LDA run on trigonal samarium oxysulfide in No. 164 finished: calculated band gap = 0.00 eV
MACE-MPA-0 (machine-learned potential) run on tetragonal Ca3Hg2Ga in No. 123 finished: shear modulus (Hill average) = 21.09 GPa, Young's modulus (Hill average) = 51.81 GPa, elastic constant C11 = 54.67 GPa, elastic constant C12 = 20.30 GPa, elastic constant C13 = 21.28 GPa, elastic constant C33 = 50.89 GPa
LAK run on hexagonal HfPd2Si in No. 194 finished: calculated band gap = 0.00 eV
HSE06 run on hexagonal LaCu2Si3 in No. 191 finished: elastic constant C33 = 226.6 GPa, elastic constant C44 = 44.53 GPa, Poisson's ratio (Hill average) = 0.307, longitudinal speed of sound in a polycrystal = 5.369 km/s, transverse speed of sound in a polycrystal = 2.835 km/s, elastic Debye temperature = 372.6 K
r2SCAN+D4 run on triclinic iodine(III) chloride in No. 2, at a pressure of 4 GPa finished: volume = 25.0 Å³/atom [measured: ICl3 (P-1) at ambient pressure: volume = 30.47 Å³/atom (diffraction)]
rMS-RPBEl run on tetragonal Pd5SiP in No. 123 finished: density of states within about 0.2 eV of the Fermi level = 0.436 states/eV per atom
HSE06 run on tetragonal PdNiIn in No. 129 finished: calculated band gap = 0.00 eV
r2SCAN+rVV10 run on orthorhombic CoNi7 in No. 65 finished: density of states within about 0.4 eV of the Fermi level = 1.166 states/eV per atom